DFT results

Q: What does LDA give for hexagonal MgGeTe₂ (P6₃mc)?
A: The hole mass (harmonic mean over directions) is 0.322 m_e, the shear modulus (Hill average) is 8.45 GPa, the Young's modulus (Hill average) is 23.47 GPa, the elastic constant C11 is 45.45 GPa and the elastic constant C12 is 30.47 GPa.

Q: What does WC give for TiNb2N (P4/nmm)?
A: The density of states within about 0.2 eV of the Fermi level is 0.755 states/eV per atom.

Task: estimate the r2SCAN result for sinoite (Si₂N₂O) ((010)-plane biaxial strain: -3%).
Answer: longest distance from Si to its first shell of neighbours 1.718 Å and strain normal to the (010) plane 1.223 %

Task: estimate the MS-B86bl result for TaSi2C3 (I-4m2).
Answer: density of states within about 0.2 eV of the Fermi level 0.356 states/eV per atom

Q: What does r2SCAN+D3(BJ) give for orthorhombic RbTlAu₂I₄ (I222) (remark: doubtful)?
A: The mean electron mass is 0.95 m_e.

Task: estimate the SevenNet-l3i5 (machine-learned potential) result for Eu2O2Se (P-3m1) (-1% uniaxial strain along [11-20]).
Answer: volume 19 Å³/atom

Q: What does r2SCAN give for L12 MnNi₃ (Pm-3m) (-1% uniaxial strain parallel to [001])?
A: The net moment is 1.4 μB/atom.
When unstrained MnNi3 (Cu3Au type, Pm-3m) is measured, the saturation moment per atom is 1.1 μB (0 K, ordered state).

Q: What does MACE-MPA-0 (machine-learned potential) give for Pd2Cu2Sn (I4mm)?
A: The elastic constant C11 is 119.8 GPa, the elastic constant C12 is 122.0 GPa, the elastic constant C13 is 99.66 GPa, the elastic constant C33 is 198.3 GPa and the elastic constant C44 is 43.63 GPa.

Task: estimate the HSE06 result for tetragonal TiV₂Si₂ (P4/mbm) (remark: doubtful: it includes the strain energy of another functional's geometry).
Answer: energy of formation -0.7 eV/atom

Q: What does MACE-MPA-0+D3(BJ) (machine-learned potential) give for triclinic Ca₃PbGa₄O₁₀ (P1)?
A: The bulk modulus is 126 GPa.

Q: What does LDA give for cubic PdAg (Fd-3m) (remark: doubtful)?
A: The density of states within about 0.2 eV of the Fermi level is 0.485 states/eV per atom.

Task: estimate the r2SCAN result for trigonal Al₆NP₂As₃ (P3m1).
Answer: density 3.220 g/cm³, mean distance to the nearest neighbour 2.281 Å, lattice constant a 3.829 Å, lattice constant c 18.78 Å and mean distance from the Al site to its first shell of neighbours 2.342 Å

Task: estimate the r2SCAN result for rhombohedral NaRb₂TlF₆ (R-3).
Answer: energy of formation -2.7 eV/atom

Task: estimate the MACE-MPA-0 (machine-learned potential) result for hexagonal RuAl₅ (P-62m).
Answer: elastic constant C44 43.03 GPa, Poisson's ratio (Hill average) 0.309, longitudinal speed of sound in a polycrystal 6.822 km/s, transverse speed of sound in a polycrystal 3.588 km/s and elastic Debye temperature 488.3 K

Task: estimate the SOGGA11-X result for triclinic Au₂HPS₄ (P1) ((001)-plane biaxial strain: +3%).
Answer: theoretical smallest direct gap 5.071 eV

Q: What does LDA give for hexagonal NaBeP (P6₃/mmc)?
A: The volume is 16 Å³/atom.

Task: estimate the LDA result for orthorhombic KO₂Cl (Cmcm).
Answer: volume 16 Å³/atom
When KO2Cl (Cmcm) is measured, the volume is 18.07 Å³/atom (293 K, diffraction).

Q: What does HISS+SOC give for rhombohedral ScY₂P (R-3m)?
A: The theoretical band gap is 0.0 eV.

Q: What does PBEsol give for rhombohedral NiRhAl₂ (R3m) (at the lattice parameters of NiAgAl₂)?
A: The lowest optical phonon at the zone centre (negative if imaginary) is 72.96 cm⁻¹.

Q: What does HSE06 give for rhombohedral NiPtF₆ (R-3) (+1.5% biaxial (10-10) strain at constant perpendicular cell length)?
A: The theoretical band gap is 4.4 eV.

Task: estimate the MACE-MPA-0 (machine-learned potential) result for Ba3O2Se (P-3m1).
Answer: shear modulus (Hill average) 23.59 GPa, Young's modulus (Hill average) 61.00 GPa, elastic constant C11 75.10 GPa, elastic constant C12 37.82 GPa, elastic constant C13 33.13 GPa and elastic constant C33 84.18 GPa

Q: What does r2SCAN give for W2Rh (Fd-3m) (remark: without LO-TO splitting)?
A: The top optical phonon is 252 cm-1.

Task: estimate the PET-OMat-S (machine-learned potential) result for tetragonal LiNi₂P₂ (I4/mmm).
Answer: volume 13 Å³/atom
In the lab, it shows a volume of 13.04 Å³/atom (diffraction).

Q: What does r2SCAN give for Ga7N2P4As (R3m)?
A: The lattice constant a is 3.703 Å, the lattice constant c is 63.57 Å, the density is 4.718 g/cm³ and the mean distance to the nearest neighbour is 2.195 Å.